First-principles data

calcium silicon nitride (CaSiN2) (I-42d) by an estimate of Ce³⁺'s light (PBEsol ΔSCF and a learned potential's force constants, scaled to measurement) -> estimated energy of Ce³⁺'s 5d-4f emission 2.38 eV
Li3SrAlS4 (P2_1/m) by an estimate of Ce³⁺'s light (PBEsol ΔSCF and a learned potential's force constants, scaled to measurement) -> estimated energy of Ce³⁺'s 5d-4f emission 2.77 eV
yttrium oxyfluoride (YOF) (P2_1/c) by an estimate of Ce³⁺'s light (PBEsol ΔSCF and a learned potential's force constants, scaled to measurement) -> estimated energy of Ce³⁺'s 5d-4f emission 3.38 eV
yttrium fluorosulfide (YSF) (P6_3mc) by an estimate of Ce³⁺'s light (PBEsol ΔSCF and a learned potential's force constants, scaled to measurement) -> estimated energy of Ce³⁺'s 5d-4f emission 2.34 eV